PBEsol+U run on trigonal Hg₅STe₅Zn [P3m1] finished: volume per atom = 31.8 Å^3/atom
PET-OMat-S (machine-learned potential) run on monoclinic Co₃FePt [P2₁/m] finished: compression modulus = 177 GPa
DFT (LDA) run on double perovskite NiO₆Sr₂W [I4/m] finished: calculated band gap = 0.53 eV; vs expt.: band gap = 3.3 eV (powder, UV-vis diffuse reflectance)
hybrid DFT (HSE06) run on triclinic Cd₃Hg₃Se₂Sn₂Te₆ [P1] finished: formation energy = -0.33 eV per atom